MACE-MPA-0+D3(BJ) (machine-learned potential) gives LaAlH6 (space group R-3m) (+1% biaxial strain in the (0001) plane) a mean atomic volume of 9.6 Å³ per atom.
DFT-LDA gives TlAlNP (space group R3m) a DOS within ~0.2 eV of EF of 0.374 states/eV per atom and a mean Fermi velocity ⟨vF⟩ of 5.845 10⁵ m/s.
GGA-PBE gives a 2D form of germanium monoselenide a lowest optical-branch frequency at the BZ center (negative for an imaginary mode) of 182.7 cm-1.
GGA-PBE predicts that beta-cristobalite SiO2 (space group I-42d) (+1% biaxial strain in the (001) plane) (remark: without LO-TO splitting) has an ω_max(Γ) of 1108 cm-1. In the lab, unstrained SiO2 (P42/mnm) shows a highest zone-centre phonon of 966.2 cm⁻¹ (Raman).
DFT-LDA gives Ge2SbAlTe5 (space group P3m1) (remark: without LO-TO splitting) an ω_max(Γ) of 274 cm-1.
EAM (force field) predicts that Pt2CuAl6 (space group I4/mmm) ((001) plane strained biaxially by +0.75%) has an E(ε) − E(0) of 0.391 meV per atom and an avg. in-plane stress (+ = tension) of 0.490 GPa.
r²SCAN predicts that B5Sb3As2 (space group Imm2) has a heat of formation of 0.20 eV atom⁻¹.
GGA-PBE predicts that NiPt (space group R-3m) (under 1.5 GPa) has a net magnetic moment μ of 0.50 μ_B/atom. Measurements on Ni0.5Pt0.5 (alloy, Fm-3m) at ambient pressure find a saturation moment per atom of 0.22 μB (average moment per atom).
GGA-PBE gives HfNbTi2Si4 (space group Pmm2) (at 3 GPa) a largest Ti–ligand distance in the first coordination shell of 2.986 Å and a dilatation ΔV/V of -2.274 %.
HSE predicts that Sr2ZrSnO6 (space group I4/m) ((110) in-plane biaxial strain of +2%, no out-of-plane cell relaxation) has a calculated direct gap Eg,dir of 5.568 eV.
r²SCAN gives ordered Cd0.5Zn0.5S (space group P3m1) ((0001) plane strained biaxially by -4.5%) a mean atomic volume of 21.1 Å³ per atom.
SevenNet-0 (machine-learned potential) gives Zr3NiSi4 (space group Pm) a mean atomic volume of 16.9 Å³ per atom.
r²SCAN predicts that rock-salt indium(III) nitride (remark: without LO-TO splitting) has an ω_max(Γ) of 288 cm-1. In experiments on InN (F-43m), the highest zone-centre phonon is 457 cm⁻¹ (film, Raman scattering).
MACE-MPA-0+D3(BJ) (machine-learned potential) gives ZnSnO3 (space group P2/c) (-1% biaxial strain in the (001) plane) (remark: without LO-TO splitting) an ω_max(Γ) of 638 cm-1.
r²SCAN+D3(BJ) gives NaGaS2 (space group P-6m2) a density ρ of 2.679 g/cm³, a mean distance to the closest neighbouring atom of 2.451 Å, a cell length a of 3.663 Å, a lattice parameter c of 16.73 Å and a ⟨d⟩ from the Na site to its 4 NNs of 2.811 Å.
GGA-PBEsol predicts that MgCdZn2S4 (space group P3m1) has a low-frequency dielectric constant of 8.6.
GGA-PBEsol predicts that GaSi11 (space group Cm) has a heat of formation of 0.18 eV atom⁻¹.
PBEsol+D3(BJ) gives ordered Sn0.125Si0.875C (space group P3m1) a calculated energy gap of 0.52 eV.
HSE predicts that Ba2ZrPbO6 (space group Fm-3m) (constrained to the Ba2ZrTiO6 lattice) has a calculated direct gap Eg,dir of 4.770 eV.
PET-OMat-S (machine-learned potential) predicts that HfSnS2Se2 (space group C2) has a lowest optical-branch frequency at the BZ center (negative for an imaginary mode) of 43.27 cm-1.
MACE-MPA-0 (machine-learned potential) gives Ir3O8 (space group Cmmm) a mean atomic volume of 11.4 Å³ per atom.
GGA-PBE predicts that HfO2 (space group Pca21) (remark: doubtful: it includes the strain energy of another functional's geometry) has a heat of formation of -3.51 eV atom⁻¹. As measured, HfO2 (phase not stated) has a formation enthalpy of -271.5 kcal/mol (298 K).
DFT-LDA predicts that a sheet of AgBiPCl (+2% biaxial strain in its plane) has a lowest optical-branch frequency at the BZ center (negative for an imaginary mode) of 39.97 cm-1.
r²SCAN predicts that Hf3SnO8 (space group Cmmm) has a density ρ of 10.11 g/cm³, a mean distance to the closest neighbouring atom of 2.179 Å, a cell length a of 7.176 Å, a b lattice parameter of 10.09 Å, a lattice parameter c of 3.548 Å and a ⟨d⟩ from the Sn site to its 8 NNs of 2.187 Å.